First-principles data

With GGA-PBE, we obtain for hexagonal BaSi₄Y (P6/mmm) a mean atomic volume of 22.1 Å^3/atom. With r²SCAN, we obtain for orthorhombic CaPdSn (Pnma) a mean atomic volume of 22.7 Å^3/atom. Calculations on cubic BiCa (Pm3̄m) with r²SCAN yield a mean atomic volume of 31.0 Å^3/atom. With r2SCAN+D4, we obtain for PNF2 (Cmc21) a mean atomic volume of 13.5 Å^3/atom. When it is measured, the volume is 14.20 Å³/atom (diffraction). With r²SCAN, we obtain for tetragonal Al₄KNa₃O₁₆Si₄ (I4̄) a mean atomic volume of 13.9 Å^3/atom. As measured, Al4KNa3O16Si4 (P63) has a volume of 13.02 Å³/atom (diffraction). Calculations on ThRh3 (Pm-3m) with r²SCAN yield a mean atomic volume of 17.3 Å^3/atom. Experimentally, ThRh3 (Pm-3m) has a volume of 17.82 Å³/atom (diffraction). With r²SCAN, we obtain for tetragonal Os₂Si₂Th (I4/mmm) a mean atomic volume of 17.4 Å^3/atom. With r²SCAN, we obtain for orthorhombic GeSb₂ (Pnma) a mean atomic volume of 30.1 Å^3/atom. With HSE, we obtain for tetragonal Li₄MgS₂Se (I4̄m2) a mean atomic volume of 18.0 Å^3/atom. With r²SCAN, we obtain for orthorhombic GeHZr (Cmcm) a mean atomic volume of 13.5 Å^3/atom. Calculations on orthorhombic BaGaNaNi (Cmcm) with r²SCAN yield a mean atomic volume of 32.0 Å^3/atom. Calculations on orthorhombic silver tricyanomethanide (Ima2) with r²SCAN yield a mean atomic volume of 15.6 Å^3/atom. With HSE, we obtain for CaB3C2N (Amm2) a mean atomic volume of 11.4 Å^3/atom. With r²SCAN, we obtain for cubic Ca₅Rh₆Sb₆ (Im3̄m) a mean atomic volume of 21.6 Å^3/atom. Calculations on antifluorite rubidium monoxide with rev-vdW-DF2 yield a mean atomic volume of 25.7 Å^3/atom. Measurements on it find a volume of 25.52 Å³/atom (diffraction). Calculations on hexagonal AuGa₂Mg₆ (P6̄) with r²SCAN yield a mean atomic volume of 19.5 Å^3/atom.